Calculated properties

1. AgIn4 [R-3m]: HSEsol calculated band gap 0.00 eV
2. GdH3 [P63/mmc], +2% biaxial strain in the (0001) plane, other dimensions held: mBEEF calculated band gap 0.00 eV [measured: GdH3 (P-3c1): optical gap = 2.55 eV (at an unstated temperature, by optical transmission, on a film)]